DFT results

We ran SCAN on neutral copper at an interstitial site (Cu_i) in SnPtSSe3 [P3m1, No. 156] (24-atom cell) and found that its density of states within about 0.4 eV of the Fermi level is 0.200 states/eV per atom. When MgGePb2N4 [I-4, No. 82] is calculated with r2SCAN+D3(BJ), the density of states within about 0.4 eV of the Fermi level is 0.160 states/eV per atom. We ran DFT-PBEsol on aluminum at the chromium position (Al_Cr) in Mo3CrN4 [P-3m1, No. 164] (1 in 4) and found that its density of states within about 0.4 eV of the Fermi level is 0.457 states/eV per atom. When the neutral sulfur vacancy (V_S) in HfSnS2Se2 [P2/m, No. 10] (under +0.5% of biaxial strain in the (100) plane, 24-atom cell) is calculated with PBE+D3(BJ), the density of states within about 0.4 eV of the Fermi level is 0.173 states/eV per atom. We ran PBE+D3(BJ) on NbW2MoS8 [P3m1, No. 156] (remark: doubtful) and found that its density of states within about 0.4 eV of the Fermi level is 0.189 states/eV per atom. We ran optB88-vdW on CaBe2Ge2 [P4/nmm, No. 129] and found that its density of states within about 0.4 eV of the Fermi level is 0.144 states/eV per atom. When Al2Cu [P-3m1, No. 164] is calculated with TPSS (remark: doubtful), the density of states within about 0.4 eV of the Fermi level is 0.256 states/eV per atom. When ReCoP [Pnma, No. 62] is calculated with vdW-DF-C09, the density of states within about 0.4 eV of the Fermi level is 0.814 states/eV per atom. We ran DFT-PBE on NiNb2S5 [Cmcm, No. 63] and found that its density of states within about 0.4 eV of the Fermi level is 0.280 states/eV per atom. When zirconium at the hafnium position (Zr_Hf) in L12 HfRh3 (1 in 8) is calculated with DFT-PBE, the density of states within about 0.4 eV of the Fermi level is 0.909 states/eV per atom. When chlorine at the selenium position (Cl_Se) (site 4 of 5) in Pt3TeSe5 [P3m1, No. 156] (20% Cl) is calculated with r2SCAN+D3(BJ), the density of states within about 0.4 eV of the Fermi level is 0.417 states/eV per atom. When CdI2-type FeI2 is calculated with r2SCAN+rVV10, the density of states within about 0.4 eV of the Fermi level is 0.741 states/eV per atom and the largest spin moment on one atom is 3.496 μB. Measurements on it find an ordered moment of 3.7 μB (for Fe). When L10 CoNi [P4/mmm, No. 123] is calculated with DFT (LDA), the density of states within about 0.4 eV of the Fermi level is 1.144 states/eV per atom, the spin polarisation near the Fermi level is -68.16 % and the largest spin moment on one atom is 1.645 μB. When CoNi (Fm-3m) is measured, the ordered moment is 1.8 μB (for Co, neutron diffraction). When BiNbTe3Se [Pmn21, No. 31] is calculated with DFT (LDA), the density of states within about 0.4 eV of the Fermi level is 0.501 states/eV per atom. When GaAlNAs [P3m1] is calculated with DFT (LDA), the density of states within about 0.4 eV of the Fermi level is 0.103 states/eV per atom. We ran DFT-r2SCAN on TaNbN2 [Pm, No. 6] and found that its density of states within about 0.4 eV of the Fermi level is 0.112 states/eV per atom. When TaNbRu5Co [Immm] is calculated with DFT-PBE, the density of states within about 0.4 eV of the Fermi level is 1.121 states/eV per atom. We ran DFT-r2SCAN on lanthanum at the strontium position (La_Sr) in SrPd2As2 [I4/mmm, No. 139] (1 in 5) and found that its density of states within about 0.4 eV of the Fermi level is 0.395 states/eV per atom. When arsenic at the selenium position (As_Se) (site 1 of 4) in NbWMo2Se8 [Pmm2, No. 25] (1 in 16) is calculated with r2SCAN+D3(BJ), the density of states within about 0.4 eV of the Fermi level is 0.284 states/eV per atom. When a sheet of HfNbSe4 is calculated with MS2 (remark: doubtful), the density of states within about 0.4 eV of the Fermi level is 0.426 states/eV per atom. When magnesium at the gallium position (Mg_Ga) in LiPtGa2 [Fm-3m, No. 225] (1 in 16) is calculated with AM05, the density of states within about 0.4 eV of the Fermi level is 0.238 states/eV per atom. We ran DFT-r2SCAN on Ge substituting for Al (next to 6 Al and 4 Pt) in Pt2CuAl6 [P-3m1] (4.17% Ge) and found that its density of states within about 0.4 eV of the Fermi level is 0.315 states/eV per atom. We ran DFT (LDA) on nitrogen at the carbon position (N_C) (next to 6 Mo) in TaNbMo2C2 [P3m1, No. 156] (8.33% N) and found that its density of states within about 0.4 eV of the Fermi level is 0.415 states/eV per atom. When bismuth at the germanium position (Bi_Ge) in GeSi2C2Sn [I-4m2, No. 119] (1 in 5) is calculated with rSCAN, the density of states within about 0.4 eV of the Fermi level is 0.110 states/eV per atom.